crystal, space group, case, method, remark, result, experimental value
β-cristobalite silica, I-42d, "+1.6% biaxial strain in the (001) plane, other dimensions held", r2SCANh, -, calculated energy gap 7.3 eV, unstrained SiO2 (phase not stated): band gap = 9.0 eV (indirect)
Ba2Sb, Fm-3m, -, PBEsol, -, θ_D from elastic constants 125.5 K, -
SrMgBiH, P4/nmm, -, HSE06, -, volume 24 Å3/atom, -
NaGaSiO4, I-4, -, LDA, -, volume 13 Å3/atom, -
Ir3Rh, P4/mmm, -, PBEsol, -, phonon-limited basal-plane resistivity at 300 K 5.047 μΩ cm; phonon contribution to the c-axis resistivity at 300 K 5.459 μΩ cm; electron-phonon coupling parameter 0.386; electronic MFP λ_e (T = 300 K) 8.326 nm, -
TaNbAsP, Pmm2, -, SCAN, doubtful: it includes the strain energy of another functional's geometry, formation enthalpy -0.8 eV per atom, -
PbBiO2F, P2_1/m, -, SevenNet-l3i5 (machine-learned potential), without LO-TO splitting, maximum zone-center phonon frequency (no LO-TO splitting) 443 cm-1, -
alpha-MoO3, Pnma, -, r2SCAN+rVV10, -, volume 12 Å3/atom, volume = 12.68 Å³/atom (diffraction)
SrCaZnS3, C2/c, -, r2SCAN, -, directionally averaged hole effective mass (harmonic mean) 0.554 m₀, -
BaYIn2, P4/mmm, -, PBEsol, -, D(E) averaged from about 0.2 eV below to about 0.2 eV above E_F 0.693 states/eV per atom; Fermi velocity averaged over the Fermi surface 4.202 10⁵ m/s; VRH shear modulus G 19.44 GPa; Hill-averaged Young's modulus 50.42 GPa; elastic stiffness constant C11 48.94 GPa; elastic stiffness constant C12 40.33 GPa, -
dolomite CaMgC2O6, -, +1% uniaxial strain along [0001], LDA, -, volume 10 Å3/atom, unstrained CaMgC2O6 (R-3): volume = 10.65 Å³/atom (diffraction)
Cu2CdPbTe4, I-42m, -, MACE-MPA-0 (machine-learned potential), -, B_0 36 GPa, -
HgZn4Se2Te3, R3m, "+2.4% uniaxial strain along [11-20], other dimensions held", r2SCAN, -, calculated energy gap 0.2 eV, -
K2CaCl4, C2/m, -, MACE-MPA-0 (machine-learned potential), -, VRH shear modulus G 6.22 GPa; Hill-averaged Young's modulus 16.59 GPa; Poisson's ratio (Voigt–Reuss–Hill average) 0.335; longitudinal wave velocity of the polycrystalline aggregate 3.481 km/s; transverse wave speed c_T in a polycrystalline solid 1.735 km/s; θ_D from elastic constants 186.8 K, -
K4SiGeP4, I222, -1% uniaxial strain along [001], r2SCAN, -, cell parameter a 6.217 Å; b-axis lattice constant 6.900 Å; unit cell dimension c 12.88 Å; calculated density 2.289 g/cc; nearest-neighbor distance averaged over all atoms 2.697 Å; minimum distance from Ge to its nearest neighbors 2.346 Å, -
Sc2SnTe, R3m, -, HSE06, -, volume 26 Å3/atom, -
SnCdSeTe, P6_3mc, -, rVV10, -, volume 35 Å3/atom, -
Ba2CoSi, R3m, -, r2SCAN, -, D(E) averaged from about 0.2 eV below to about 0.2 eV above E_F 1.120 states/eV per atom; Fermi velocity averaged over the Fermi surface 2.205 10⁵ m/s, -
YAgSe2, P-3m1, -, r2SCAN, -, directionally averaged hole effective mass (harmonic mean) 0.350 m₀, -
SrCa2In3Bi6, C2/m, -, r2SCAN, -, D(E) averaged from about 0.4 eV below to about 0.4 eV above E_F 0.431 states/eV per atom; VRH shear modulus G 13.30 GPa; Hill-averaged Young's modulus 36.05 GPa; highest Γ-point phonon frequency of the simulation cell 149.2 cm-1; ΔH_mix relative to SrInBi2 (P4/mmm) and CaInBi2 (P4/mmm) 0.766 meV/atom; Poisson's ratio (Voigt–Reuss–Hill average) 0.355, -
Ti2HfC, P6_3/mmc, on the lattice of Ti2AlC, r2SCAN+SOC, -, D(E) averaged from about 0.2 eV below to about 0.2 eV above E_F 0.559 states/eV per atom, -
Mg4AlGa3As4O4, P1, -, r2SCAN, -, calculated density 4.307 g/cc; nearest-neighbor distance averaged over all atoms 2.085 Å; cell parameter a 6.002 Å; b-axis lattice constant 6.248 Å; unit cell dimension c 7.167 Å; mean nearest-neighbor distance d_NN(Ga) 1.975 Å, -
Li2ClI, I-42d, +3% biaxial strain in the (001) plane, GW (G0W0 from r2SCAN), -, calculated E_g (direct) 6.913 eV, -
AlSeH, P1, -, MACE-MPA-0+D3(BJ) (machine-learned potential), -, frequency of the lowest Γ-point optical mode (negative values denote imaginary frequencies) 53.34 cm-1, -
Cs3Au2I, Immm, -2% uniaxial strain along [001], PBEsol, without LO-TO splitting, maximum zone-center phonon frequency (no LO-TO splitting) 85 cm-1, -
In4AlSb5, I-4m2, -, GAM, -, formation enthalpy 0.0 eV per atom, -
Mg2HgZnTe2Se2, Pmm2, -, mBEEF, -, calculated energy gap 1.5 eV, -
GaAlPAs, R3m, -, PET-OMAD-S (machine-learned potential), -, "Tr(κ_L)/3 at 300 K 39.11 W m-1 K-1; κ_L (⊥ c, 300 K) 40.68 W m-1 K-1; phonon thermal conductivity along the c-axis at 300 K 35.97 W m-1 K-1; orientation-averaged phonon thermal conductivity at 300 K for isotopically pure material 39.92 W m-1 K-1", -
Sc2TiZn, P4/mmm, -, HSE06, -, B_0 79 GPa, -
calcium trisulfide, P-42_1m, -, BEEF-vdW, -, elastic stiffness constant C11 53.89 GPa; elastic stiffness constant C12 64.29 GPa; elastic stiffness constant C13 12.05 GPa; elastic stiffness constant C33 54.37 GPa; elastic stiffness constant C44 7.49 GPa; highest Γ-point phonon frequency of the simulation cell 445.9 cm-1, -
TaVPt2, Fmmm, -, r2SCAN, -, D(E) averaged from about 0.4 eV below to about 0.4 eV above E_F 0.675 states/eV per atom; highest Γ-point phonon frequency of the simulation cell 256.4 cm-1, -
ordered Ta0.75Nb0.25Cr2, P-4m2, -, AM05, doubtful: it includes the strain energy of another functional's geometry, formation enthalpy -0.1 eV per atom, -